At the PET-OMAD-S (machine-learned potential) level, InGaV2O8 in C2/m, monoclinic shows a direction-averaged lattice contribution to the thermal conductivity at room temperature of 8.446 W/mK and a direction-averaged lattice contribution to the thermal conductivity at room temperature with every element isotopically pure of 8.464 W/mK. At the MVS level, Cd5Se2Te3 in I-4m2 shows a calculated minimum direct energy gap of 1.897 eV. According to r2SCAN, CsCl-type H4NF ([110]–[001] shear strain: +1.5%) (remark: without LO-TO splitting) has a maximum zone-center phonon frequency (no LO-TO splitting) of 3166 1/cm. When unstrained H4NF (P63mc) is measured, the highest zone-centre phonon is 2876 cm⁻¹ (powder, Raman spectroscopy). At the HSE06+D3(BJ) level, ZrSSe in P3m1, trigonal ((0001) plane strained biaxially by +1%) shows a calculated band-gap energy of 1.4 eV. Experimentally, unstrained ZrSSe (alloy, P-3m1) has a band gap of 1.32 eV (optical absorption). At the mBEEF level, TaAu3 in P4/mmm, tetragonal shows a cell volume per atom of 17 Å³ per atom. According to PBEsol, CsCuSe in Cmcm, orthorhombic (uniaxial strain ∥ [100]: -1.2%) has a calculated minimum direct energy gap of 1.469 eV. According to r²SCAN+D3(BJ), PtClBr3 in Cc, monoclinic (remark: without LO-TO splitting) has a maximum zone-center phonon frequency (no LO-TO splitting) of 342 1/cm. According to PBEsol, Ti2VPt in P4/mmm, tetragonal has a cell volume per atom of 15 Å³ per atom. At the r2SCAN level, rhombohedral LaAlO3 shows a total (electronic + ionic) dielectric constant of 27. In the lab, LaAlO3 (R-3c) shows a static permittivity of 24 (rhombohedral perovskite, approximate value). According to PBEsol, MgHfIrGa in F-43m, cubic (remark: doubtful) has an average electronic part of the relative permittivity of 18.85 and a directionally averaged long-wavelength refractive index of 4.342. At the LDA level, Al2SeSI2 in P-1, triclinic (remark: doubtful: it relaxed to a cell whose proportions differ from the given one's by over 8%) shows a lowest zone-center optical phonon frequency (negative if imaginary) of 26.94 1/cm. According to PET-MAD-S 1.6 (machine-learned potential), MoCu2 in R-3m, rhombohedral has a lowest zone-center optical phonon frequency (negative if imaginary) of 82.81 1/cm. According to rMS-RPBEl, TaSb4 in C2/c, monoclinic has a formation energy from the elements of 0.2 eV per atom. According to HSE06, ScTaO4 in C2/c, monoclinic ((001) plane strained biaxially by -3.6%) has a maximum first-shell Sc–neighbour separation r_max of 2.298 angstrom and a strain component in the direction normal to (001) of 3.638 %. According to PBEsol, IrPt in Pm-3m, cubic (remark: without LO-TO splitting) has a maximum zone-center phonon frequency (no LO-TO splitting) of 140 1/cm. According to SevenNet-0 (machine-learned potential), Cs2Li2PtO4 in C2/m, monoclinic has a cell volume per atom of 15 Å³ per atom.